Simulation summary

Ba2ZnSn2 [C2/m] by r2SCAN → states at Fermi level with spin-orbit coupling 0.49 per eV per atom
Ta2VO6 [P42/mnm] by r2SCAN+U → electrons per atom (filled shells, Ta 5d) 2.3, band centre from the valence band top (filled shells, Ta 5d) -6.60 eV, electrons per atom (filled shells, V 3d) 3.4, band centre from the valence band top (filled shells, V 3d) -1.20 eV, electrons per atom (filled shells, O 2p) 4.9, band centre from the valence band top (filled shells, O 2p) -5.32 eV
La4RhPt2 [C2/m] by r2SCAN → interband ε2 (3 eV) 11, interband ε2 (5 eV) 8.0
InRh₂Te₃ [P-3m1, No. 164] by r2SCAN → resistivity times mean free path along worst axis 31.8 ×10⁻¹⁶ Ω m²
LiNb₃O₈ [Cmcm, No. 63] by HSE06 → calculated band gap 4.15 eV; vs experiment: LiNb3O8 (P21/c): band gap = 3.76 eV (powder, diffuse reflectance)
SrCaRhSi [R3m] by r2SCAN+rVV10 → mean Bader basin volume (Sr) 30.8 Å³, mean Bader basin volume (Ca) 31.8 Å³, mean Bader basin volume (Rh) 31.7 Å³, mean Bader basin volume (Si) 22.6 Å³
PmDyO₂Se [P2₁/m, No. 11] by r2SCAN (remark: 4f levels left out) → energy above hull 11 meV/atom, density 7.15 g/cm³
TiCoBi [F-43m, No. 216] by r2SCAN → electron effective mass 1.90 electron masses
MnTa₃Te₈ [R3m, No. 160] by r2SCAN+rVV10 → mean Bader charge (Mn) 0.77 e, mean Bader charge (Ta) 1.30 e, mean Bader charge (Te) -0.58 e
Na₄Pu₃HfTe₈ [R-3m, No. 166] by r2SCAN+rVV10 → electrons per atom (filled shells, Te 5p) 4.6, band centre from the Fermi level (filled shells, Te 5p) -3.05 eV
GaZr₂Te₄ [C2/m, No. 12] by r2SCAN+rVV10 → colour CIELAB (L*) 60, colour CIELAB (a*) 12, colour CIELAB (b*) -2, colour CIELAB (C*) 12
NiRuZnSn [F-43m, No. 216] by r2SCAN → absorption of a small sphere in water (400 to 700 nm) 20 μm²/μm³, absorption of a small sphere in water (700 to 1350 nm) 6.7 μm²/μm³
Mn₂Ti₃W(PO₄)₆ [R3, No. 146] by r2SCAN+U → nearest neighbours (P–O) 1.50 Å, nearest neighbours (Ti–O) 1.87 Å, nearest neighbours (W–O) 2.07 Å, nearest neighbours (Mn–O) 2.20 Å
C10H4O9Sr2 [C2/c] by r2SCAN+rVV10 → energy above hull 137 meV/atom, cohesive energy 5.85 eV/atom, density 2.80 g/cm³
Sc2ZrIn [I-4m2] by r2SCAN → volume 22.9 Å³ per atom
Sc₄SnN₃ [P6₃/mmc, No. 194] by HSE06 → calculated band gap with spin-orbit coupling 0.00 eV
CaAgF₆ [C2/m, No. 12] by r2SCAN → mean Bader basin volume (Ag) 11.2 Å³, mean Bader basin volume (Ca) 12.0 Å³, mean Bader basin volume (F) 13.4 Å³
ScZr₂Pd [I4/mmm, No. 139] by r2SCAN → plasma frequency 3.53 eV, rms Fermi velocity 3.03 ×10⁵ m/s, resistivity times mean free path 13.1 ×10⁻¹⁶ Ω m², lowest plasma frequency 2.67 eV, highest plasma frequency 3.89 eV, resistivity times mean free path along best axis 11.0 ×10⁻¹⁶ Ω m²
DyCo₄B [P6/mmm, No. 191] by r2SCAN (remark: 4f moments left out) → log moment slope with log volume 1.22, hydrostatic bulk modulus 168 GPa
BiSbTe₃ [R3m, No. 160] by r2SCAN+rVV10 → electrons per atom (filled shells, Bi 6s) 2.0, band centre from the valence band top (filled shells, Bi 6s) -11.05 eV, electrons per atom (filled shells, Bi 6p) 2.6, electrons per atom (filled shells, Sb 5s) 1.9, band centre from the valence band top (filled shells, Sb 5s) -8.98 eV, electrons per atom (filled shells, Sb 5p) 2.7
HfPd [Cmcm, No. 63] by r2SCAN → shear modulus 34.2 GPa, Young's modulus 95.9 GPa, Poisson ratio 0.40, density 12.8 g/cm³, hydrostatic bulk modulus 157 GPa, universal anisotropy index 9.7
Gd₂PtAl₄Ge₂ [I4/mmm, No. 139] by r2SCAN → quadrupole coupling size (Al) 13.1 MHz, highest NQR line (Al) 3.66 MHz, field gradient Vzz (Ge) -0.53 ×10²¹ V/m², field gradient's asymmetry (Ge) 0.07, quadrupole coupling size (Ge) 2.50 MHz, highest NQR line (Ge) 0.417 MHz
RbTlPbO₃ [P2₁/m, No. 11] by r2SCAN → electron effective mass 0.58 electron masses
Ca₂AlTaO₆ [P4mm, No. 99] by r2SCAN → energy above hull 105 meV/atom, cohesive energy 6.54 eV/atom, density 5.59 g/cm³, formation energy with spin-orbit coupling -3.259 eV/atom